Simulation summary

tetragonal RuPdGe (space group #129), (001) in-plane biaxial strain of -1.5% by DFT (PBE) => cell volume per atom 15.5 A^3/atom
Cd4ZnHgTe6 (space group Pm), +2.25% uniaxial strain along [010] by r²SCAN+D3(BJ) => calculated direct gap Eg,dir 0.830 eV
LiNbO3-type InFeO3 (space group R3c) by SevenNet-l3i5 (machine-learned potential) (remark: not the ground state; without LO-TO splitting) => highest phonon wavenumber at q = 0 (without LO–TO splitting) 611 cm-1
trigonal ordered In0.25Ga0.75Te (space group #156) by HSE06@PBE => calculated band gap Eg 0.63 eV
rhombohedral PbSiSe3 (space group #160) by rev-vdW-DF2 => formation energy per atom -0.25 eV/atom
cubic LiCa2ReO6 (space group #225) by DFT (r2SCAN) => cell volume per atom 11.2 A^3/atom
trigonal WMoC (space group #156), -1.5% uniaxial deformation along [1-100] by DFT (PBEsol) => lattice parameter a 2.998 Å, cell parameter along the c axis 4.659 Å, mass density 13.24 g/cm³, nearest-neighbor distance averaged over all atoms 2.093 Å, shortest bond length from Mo to its first coordination sphere 2.091 Å, maximum first-shell Mo–neighbour separation r_max 2.102 Å
tetragonal Ti3Ag5 (space group #123) by DFT (PBEsol) => density of states within about 0.2 eV of the Fermi energy 0.811 states/eV per atom, near-EF spin polarization 2.32 %, largest on-site spin moment 0.431 μ_B
rhombohedral silver antimony sulfide (space group #160) by DFT (PBE) (remark: without LO-TO splitting) => highest phonon wavenumber at q = 0 (without LO–TO splitting) 303 cm-1
tetragonal NaMgSb (space group #129), same cell size and shape as NaMgBi by DFT (PBEsol) => modulus of rigidity (Hill average) 14.40 GPa, Hill-averaged Young's modulus 35.72 GPa, C11 56.57 GPa, C12 2.91 GPa, C13 11.29 GPa
tetragonal molybdenum monoboride (space group #141), -1% uniaxial deformation along [110] by DFT (PBEsol) => mean ε_trans 0.215 %
RuCoIrSi6 (space group Imm2) by DFT (PBEsol) => cell volume per atom 14.1 A^3/atom
MnP-type palladium monogermanide by PW91 => density of states within about 0.4 eV of the Fermi energy 0.288 states/eV per atom
cubic CoMo (space group #221) by DFT (PBE) (remark: not the ground state) => net magnetization 1.03 μB/atom
InGaMgO4 (space group R3m), +1% uniaxial strain along [0001] by DFT (PBEsol) (remark: doubtful) => hole effective mass (harmonic mean over directions) 2.857 m0
rhombohedral GaBNSb (space group #160) by SevenNet-0 (machine-learned potential) => bulk modulus K 48 GPa
Ta2O5 (space group Cmmm), -2% uniaxial strain along [010] by HSE06@PBE => calculated direct gap Eg,dir 4.422 eV; vs expt.: unstrained Ta2O5 (Amm2): band gap = 4.0 eV (powder, diffuse reflectance)
rhombohedral ordered GaP0.6Sb0.4 (space group #160) by DFT (PBEsol) => formation energy per atom -0.22 eV/atom
tetragonal CsReSe4 (space group #141) by MACE-MPA-0+D3(BJ) (machine-learned potential) (remark: without LO-TO splitting) => highest phonon wavenumber at q = 0 (without LO–TO splitting) 285 cm-1
trigonal ordered In0.5Al0.5N (space group #156), -1.5% uniaxial deformation along [0001] by HSE06@PBE => calculated band gap Eg 1.39 eV; vs expt.: In0.5Al0.5N (alloy, wurtzite, P63mc): optical gap = 2.56 eV (film, sputtered on sapphire, degenerate n-type 10^20-10^21 cm-3, Burstein-Moss shifted)
rhombohedral nickel subsulfide (space group #155), (0001) in-plane biaxial strain of -3% by DFT (PBE) => lattice parameter a 5.551 Å, cell parameter along the c axis 7.313 Å, mass density 6.131 g/cm³, nearest-neighbor distance averaged over all atoms 2.196 Å, shortest bond length from Ni to its first coordination sphere 2.196 Å, maximum first-shell Ni–neighbour separation r_max 2.542 Å; vs expt.: unstrained Ni3S2 (heazelwoodite, rhombohedral, R32): a = 5.746, c = 7.134 Å; unstrained Ni3S2 (heazlewoodite, R32): density = 5.82 g/cm³ (measured specific gravity, natural mineral)
trigonal LaBiAl2O6 (space group #164) by DFT (r2SCAN) => cell volume per atom 13.2 A^3/atom
SnSi6C7 (space group R3m) by PET-OMAD-S (machine-learned potential) => cell volume per atom 11.1 A^3/atom
monoclinic hafnium germanate (space group #14) by revPBE => electron effective mass m* 0.41 m0